Simulation summary

compound & symmetry & case & method & remark & result & measured \\
\hline
Al4As3Sb & Cm & +0.5% biaxial strain in the (010) plane & PBEsol & - & hole conductivity effective mass (directional harmonic mean) 0.204 m₀ & - \\
alpha-cesium chloride & - & +1% biaxial strain in the (111) plane, other dimensions held & revPBE+D3 & - & strain-induced change in total energy 1.056 meV/atom; half-trace of the in-plane stress tensor (compression negative) 0.421 GPa & - \\
germanium (Ge) & - & two-dimensional (2D) nanosheet & PET-OMAD-S (machine-learned potential) & without LO-TO splitting & ω$_{max}$(Γ) 324 cm-1 & - \\
orthorhombic KAuS & Cmcm, No. 63 & -2.4% uniaxial strain along [001] & PBEsol & - & wavenumber of the lowest-lying optical phonon at the Brillouin zone centre (negative if imaginary) 43.14 cm-1 & - \\
TaTi4C5 & R-3m & -1.5% biaxial strain in the (0001) plane & PBEsol & - & lattice parameter a 3.020 Å; unit-cell parameter c 37.70 Å; volumetric mass density 7.235 g/cc; average distance from each atom to its closest neighbor 2.142 Å; shortest C–neighbor distance in the first coordination shell 2.129 Å; first-shell C bond distance (max.) 2.177 Å & - \\
HfPtSe2Te2 & - & sheet & MACE-MPA-0 (machine-learned potential) & - & formation energy from the elements -0.67 eV/atom & - \\
orthorhombic Fe$_{2}$CoPd & Pmmm, No. 47 & - & EAM (force field) & - & G$_{Hill}$ 43.42 GPa; Hill-averaged Young's modulus 119.1 GPa; Poisson's ratio (Voigt–Reuss–Hill average) 0.372; longitudinal sound velocity v$_{l}$ (polycrystalline) 4.799 km/s; aggregate shear-wave velocity V$_{S}$ 2.169 km/s; θ$_{D}$ from the mean sound velocity 314.1 K & - \\
hexagonal PtPb & - & +0.5% biaxial strain in the (10-10) plane & PBE & - & volume per atom 23.1 Å³ per atom & unstrained PtPb (P63/mmc): volume = 21.49 Å³/atom (diffraction) \\
InI & - & sheet, +1% uniaxial strain in its plane, at right angles to a shortest lattice vector & HSE06 & - & electron affinity χ 2.53 eV & - \\
Sc2InN3 & C2/m & - & PBE & - & volume per atom 12.0 Å³ per atom & - \\
glaserite-type K$_{1.5}$Na$_{0.5}$CrO$_{4}$ & - & +3% uniaxial strain along [0001], other dimensions held & PBEsol & - & average distance from each atom to its closest neighbor 1.932 Å; shortest K–neighbor distance in the first coordination shell 2.639 Å; first-shell K bond distance (max.) 2.946 Å & - \\
spinel CdGa2O4 & Fd-3m & - & PBE+D3(BJ) & - & calculated bandgap 1.58 eV & band gap = 3.5 eV (powder, diffuse reflectance) \\
cubic Li$_{2}$CuGe & F$\bar{4}$3m, No. 216 & - & PBE+D3 & - & DOS within ~0.2 eV of E$_{F}$ 0.252 states/eV per atom; average Fermi velocity 9.484 10⁵ m/s; Drude plasma energy ħω_p averaged over directions 6.982 eV; ρ × λ (directional average) 9.802 10⁻¹⁶ Ω m² & - \\
orthorhombic TaW$_{6}$ & Fmmm, No. 69 & - & PBE & - & volumetric mass density 18.57 g/cc; average distance from each atom to its closest neighbor 2.751 Å; lattice parameter a 3.199 Å; unit-cell edge length b 4.536 Å; unit-cell parameter c 31.65 Å; mean distance d$_{avg}$ of the 8 nearest atoms from the Ta site 2.798 Å & - \\
orthorhombic ordered Ca$_{0.5}$Sr$_{0.5}$SnO$_{3}$ & Amm2, No. 38 & - & PBEsol & - & m$_{e}$* 0.21 m₀ & - \\
CsMnI3 & P63/mmc & +3.6% shear strain between [1-100] and [0001] & PBE & - & average distance from each atom to its closest neighbor 3.156 Å; shortest Cs–neighbor distance in the first coordination shell 4.153 Å; first-shell Cs bond distance (max.) 4.441 Å & - \\